{"formula": "MgCd3Te3S", "sg": "Cm", "xc": "PET-MAD-S 1.6 (machine-learned potential)", "atomic volume [Å3/atom]": 32.0}
{"formula": "SrRuO3", "sg": "Imma", "xc": "DFT-PBEsol", "electronic density of states near the Fermi level (within about 0.2 eV) [states/eV per atom]": 0.495, "spin polarisation of the electronic states near the Fermi level [%]": -19.74, "maximum atom-resolved spin moment [Bohr magnetons]": 1.054, "experimental value": "SrRuO3 (Pnma): ordered moment 1.4 μB (for Ru, neutron powder diffraction)"}
{"formula": "Nb4GaSiN2", "sg": "P-6m2", "xc": "DFT-r2SCAN", "electronic density of states near the Fermi level (within about 0.2 eV) [states/eV per atom]": 0.415}
{"formula": "InScO3", "sg": "P6_3/mmc", "xc": "DFT-PBEsol", "GH [GPa]": 60.85, "Young's modulus (Voigt–Reuss–Hill average) [GPa]": 162.6, "elastic constant C11 [GPa]": 265.1, "elastic constant C12 [GPa]": 171.8, "elastic constant C13 [GPa]": 93.92}
{"formula": "BaSiF6", "sg": "R-3m", "case": "+3% uniaxial strain along [0001], other dimensions held", "xc": "DFT-PBEsol", "lowest zone-center optical phonon frequency (negative if imaginary) [cm^-1]": 32.63}
{"formula": "InGa3AsBi3", "sg": "Amm2", "case": "-0.5% biaxial strain in the (001) plane", "xc": "DFT-PBEsol", "total energy per atom referenced to zero strain [meV/atom]": 0.305, "average in-plane stress (tensile positive) [GPa]": -0.320}
{"formula": "B2 CoAl", "sg": "Pm-3m", "xc": "DFT-HSE06", "electronic density of states near the Fermi level (within about 0.4 eV) [states/eV per atom]": 0.248}
{"formula": "ZnSiPAs", "sg": "I2_12_12_1", "xc": "DFT-PBEsol", "E_form [eV/atom]": -0.24}
{"formula": "BiP3", "sg": "R3", "xc": "DFT (LDA)", "calculated Eg (direct) [eV]": 0.519}
{"formula": "NaZnP", "sg": "P6_3/mmc", "xc": "DFT-r2SCAN", "lowest zone-center optical phonon frequency (negative if imaginary) [cm^-1]": 64.81}
{"formula": "Al5As4Sb", "sg": "I-4m2", "case": "+1% uniaxial strain along [001], other dimensions held", "xc": "MS1", "total energy per atom referenced to zero strain [meV/atom]": 0.803, "applied uniaxial stress (σ > 0 for tension) [GPa]": 1.083}
{"formula": "Rb2CdF6", "sg": "Fm-3m", "xc": "PET-MAD-S 1.6 (machine-learned potential)", "lowest zone-center optical phonon frequency (negative if imaginary) [cm^-1]": 77.65}
{"formula": "RbTlIn2Cl4", "sg": "P2/m", "xc": "DFT (LDA)", "θD^el [K]": 142.9}
{"formula": "TaNb", "sg": "Fd-3m", "xc": "DFT-PBEsol", "elastic constant C44 [GPa]": 50.82, "VRH Poisson's ratio": 0.367, "longitudinal sound speed in the polycrystalline material [km/s]": 4.600, "shear sound speed (polycrystalline) [km/s]": 2.106, "θD^el [K]": 271.8, "experimental value": "TaNb (alloy, Im-3m): Debye temperature 260 K (calorimetric, low-temperature specific heat)"}
{"formula": "RbSrMgIn", "sg": "F-43m", "xc": "DFT-PBEsol", "atomic volume [Å3/atom]": 36.7}
{"formula": "Ga2TeS", "sg": "P6_3mc", "xc": "DSH", "calculated Eg (direct) [eV]": 1.776}